Simulation summary

| formula | space group | experiment | functional | bulk elastic modulus [GPa] |
|---|---|---|---|---|
| O'-form phosphorus pentoxide | - | P2O5 (amorphous): bulk modulus 24.8 GPa (293 K) | r2SCAN+rVV10 | 49 |
| TiTaFe4SnGe | P4/mmm | - | r2SCAN meta-GGA | 149 |
| Bi3RhZrIr3O14 | C2 | - | r2SCAN meta-GGA | 174 |
| Li16CuTi5Nb2Si8O39(O2) | P1 | - | r2SCAN meta-GGA | 91 |
| AgZn2InSe3S | P1 | - | r2SCAN+rVV10 | 64 |
| LiBe4N3 | P3m1 | - | r2SCAN meta-GGA | 165 |
| MnGe (manganese monogermanide) | P2_13 | bulk modulus 106 GPa (cubic B20, powder, neutron diffraction under pressure) | DFT (PBEsol) | 142 |
| Ba3(BO3)Br3 | P-1 | - | r2SCAN+rVV10 | 37 |
| BaMgPb | P4/nmm | - | r2SCAN meta-GGA | 31 |
| Sc2RhIr11Sn2B2 | Pmm2 | - | r2SCAN meta-GGA | 269 |
| LaMnGa | P4/nmm | - | r2SCAN meta-GGA | 53 |
| PbNi2TiO6 | R3 | - | r2SCAN+U | 180 |
| CrAl4C4 | P2_1/m | - | DFT (PBEsol) | 172 |
| Co6PdPt | P-6m2 | - | r2SCAN meta-GGA | 218 |
| Zr10CoPd10Pb9Bi | Pmm2 | - | r2SCAN meta-GGA | 118 |
| BeGeN2 | I-42d | - | r2SCAN meta-GGA | 209 |